HSE06 hybrid DFT run on orthorhombic AlO6Pb2Ta (Pmm2) finished: volume = 12.2 Å³ per atom
DFT (PBEsol) run on hexagonal RbScTe2 (P63/mmc) finished: volume = 32.8 Å³ per atom
r2SCAN meta-GGA run on cubic Ba2CuO6Se (Fm-3m) finished: volume = 12.6 Å³ per atom
r2SCAN+rVV10 run on ScCoC2 (P4/nmm) finished: volume = 10.0 Å³ per atom
r2SCAN+rVV10 run on CGaTa2 MAX phase, +1.2% biaxial strain in the (0001) plane finished: volume = 14.2 Å³ per atom
PET-MAD-S 1.6+D3(BJ) (machine-learned potential) run on rhombohedral AlInN2 (R-3m), +0.8% biaxial strain in the (11-20) plane finished: volume = 10.4 Å³ per atom
r2SCAN meta-GGA run on GeO2 (C2/c) finished: volume = 13.1 Å³ per atom [observed: GeO2 (P42/mnm): volume 9.20 Å³/atom (diffraction)]
HISS run on Rb3LuBrCl5 (P1) finished: volume = 35.6 Å³ per atom
DFT (PBEsol) run on Sr2SiF8 (C2/m), +1% uniaxial strain along [001] finished: volume = 14.1 Å³ per atom
HISS run on tetragonal Ga2MgSrZn (I-4m2) finished: volume = 22.3 Å³ per atom
r2SCAN+SOC run on orthorhombic In2LaPdSi (Imm2) finished: volume = 22.2 Å³ per atom
r2SCAN+rVV10 run on trigonal MoS3SeW (P3m1), at 1 GPa finished: volume = 18.3 Å³ per atom